{"formula": "tetragonal TiO(SO₄) (titanyl sulfate)", "sg": "P4/nmm", "case": "no spin", "xc": "r2SCAN+U", "mean atomic volume [A^3/atom]": 11.6, "lab value": "TiO(SO4) (Pnma): volume 12.95 Å³/atom (298 K, diffraction)"}
{"formula": "cubic Tl₂HgI₄", "sg": "Fd3̄m", "xc": "r2SCAN+rVV10", "mean atomic volume [A^3/atom]": 44.3}
{"formula": "rhombohedral MnV(BO₃)₂", "sg": "R3̄", "xc": "PBE", "mean atomic volume [A^3/atom]": 9.3}
{"formula": "orthorhombic RbMnHfF₇", "sg": "Cmcm", "xc": "r2SCAN+U", "mean atomic volume [A^3/atom]": 15.1}
{"formula": "orthorhombic IrSeBr", "sg": "Pnma", "xc": "r2SCAN+rVV10", "mean atomic volume [A^3/atom]": 22.4}
{"formula": "Zr3O4SeS", "sg": "P4mm", "xc": "r2SCAN+D4", "mean atomic volume [A^3/atom]": 13.9}
{"formula": "trigonal SrZn₂P₂", "sg": "P3̄m1", "xc": "HSEsol", "mean atomic volume [A^3/atom]": 20.1}
{"formula": "cubic NiH (nickel hydride)", "sg": "Pm3̄m", "xc": "r²SCAN", "mean atomic volume [A^3/atom]": 7.1}